Crystal  Space group  Case  experiment  Method  Remark  Result
InYTe₂  No. 123  -  -  DFT (r2SCAN)  -  calculated band gap 0.00 eV
Na₂HgSnSSe₃  No. 8  -  -  rev-vdW-DF2  doubtful  hole mass (harmonic mean over directions) 1.017 m_e
LiHgSeH  R-3m  -  -  DFT (PBEsol)  -  energy of formation -0.32 eV/atom
Fe₆RuGe  No. 123  -  -  PET-OMat-S (machine-learned potential)  -  shear modulus (Hill average) 70.43 GPa; Young's modulus (Hill average) 178.3 GPa; elastic constant C11 251.0 GPa; elastic constant C12 23.36 GPa; elastic constant C13 105.1 GPa; elastic constant C33 172.8 GPa
Ca₆In₂O  No. 225  +2% biaxial strain parallel to (110)  -  hybrid DFT (HSE06)  -  density of states within about 0.2 eV of the Fermi level 0.866 states/eV per atom; energy relative to the unstrained cell 5.129 meV/atom; mean in-plane stress, positive in tension 1.435 GPa
MnCuNi2Al4  P4/mmm  -  -  MACE-MPA-0 (machine-learned potential)  -  lowest optical phonon at the zone centre (negative if imaginary) 118.1 cm⁻¹
NaRuFeP2  F222  I-4m2 order  -  DFT (PBEsol)  doubtful: it relaxed to a cell whose proportions differ from the given one's by over 8%  volume 14.3 Å³/atom
K₂AlF₆  No. 164  at 15 GPa  -  DFT (r2SCAN)  -  calculated band gap 0.00 eV
Al₆P₂AsSb₃  No. 156  -  -  DFT (r2SCAN)  -  mean electron mass 0.25 m_e
Y₃GaO₆  No. 146  -  -  DFT (r2SCAN)  -  volume 13.1 Å³/atom
Ge₃SnC₄  No. 6  -  -  DFT (r2SCAN)  -  energy of formation 0.89 eV/atom
NaLiNb2S4  P-3m1  -  -  DFT (PBEsol)  without LO-TO splitting  top optical phonon 435 cm-1
C₂₂H₁₈B₂  No. 14  -  -  r2SCAN0  -  calculated smallest direct gap 3.746 eV
SrSb₄O₆Br₂  No. 139  (001) plane strained biaxially by +1.5%, remaining dimensions unchanged  -  vdW-DF3-opt1  -  energy relative to the unstrained cell 4.753 meV/atom; mean in-plane stress, positive in tension 3.018 GPa
Au₂PSe  No. 166  -  -  HISS  -  density of states within about 0.2 eV of the Fermi level 0.348 states/eV per atom; mean Fermi velocity 9.024 10⁵ m/s
Mn4CoCu7Al4  P-43m  -  -  DFT (PBEsol)  -  lattice constant a 5.816 Å; density 7.017 g/cm³; mean distance to the nearest neighbour 2.501 Å
Nb₃ReS₈  No. 187  -  -  DFT (LDA)  doubtful: it includes the strain energy of another functional's geometry  energy of formation -1.05 eV/atom
Ti₃Re₈Al  No. 156  +3% biaxial strain parallel to (0001)  -  optB88-vdW  doubtful: the average over energy may be far from the value at the Fermi level itself, and can even change the other way  density of states within about 0.4 eV of the Fermi level 0.869 states/eV per atom
GeO₂  No. 12  -0.5% axial strain in the [001] direction  -  rigid-ion Morse (force field)  -  energy relative to the unstrained cell 0.030 meV/atom; uniaxial stress, positive in tension -0.088 GPa
Sc6Mn3AlGa2C3  C2/m  -  -  DFT (r2SCAN)  -  shortest distance from C to its first shell of neighbours 1.842 Å; longest distance from C to its first shell of neighbours 1.848 Å
alpha-NiMoO₄  No. 12  -  -  B3PW91  -  net moment 0.33 μB/atom
Pt2Pd2Co5  C2/m  -  -  DFT (PBEsol)  -  mean distance from the Co site to its 12 nearest neighbours 2.581 Å
LaAuO₃  No. 221  -  -  DFT (PBEsol)  -  lowest optical phonon at the zone centre (negative if imaginary) -140.5 cm⁻¹
LaCoGe  No. 129  spin-paired calculation  LaCoGe (P4/nmm): volume = 20.60 Å³/atom (diffraction)  DFT (r2SCAN)  -  volume 20.6 Å³/atom